cubic gallium mononitride / PBEsol+D3(BJ) (remark: without LO-TO splitting) / highest zone-center phonon frequency: 555 cm⁻¹ [measured: highest zone-centre phonon = 552 cm⁻¹]
Al3InN4 (space group Cm), under uniaxial strain of +3% in the [010] direction, other dimensions fixed / r2SCAN meta-GGA / mean electron effective mass: 0.25 electron masses
rock-salt silver monobromide / GW (G₀W₀@PBE) / calculated smallest direct gap: 3.824 eV [measured: AgBr (phase not stated): smallest direct gap = 4.44 eV (4.2 K, exciton peak plus binding energy, optical absorption)]
Gd2Co3Ga9 (space group Cmcm) / PBE+U / largest spin moment on one atom: 6.920 μB
In3AlSc2N6 (space group P1), -0.75% biaxial strain parallel to (010) / DFT (PBE) / energy relative to the unstrained cell: 1.105 meV/atom / mean in-plane stress, positive in tension: -1.511 GPa
ScAlSe2Te (space group R3m) / MACE-MPA-0 (machine-learned potential) (remark: doubtful: it includes the strain energy of another functional's geometry) / formation energy: -1.05 eV per atom
GaSc3N4 (space group Pm), lattice fixed to that of In3GaN4 / revPBE / calculated band gap: 2.52 eV
lithium orthotitanate (space group Cmcm), under uniaxial strain of -1% in the [001] direction / DFT (PBE) / lattice constant a: 7.986 Å / lattice constant b: 7.473 Å / lattice constant c: 6.110 Å / density: 2.543 g/cm³ / mean distance to the nearest neighbour: 1.892 Å / shortest distance from Ti to its first shell of neighbours: 1.836 Å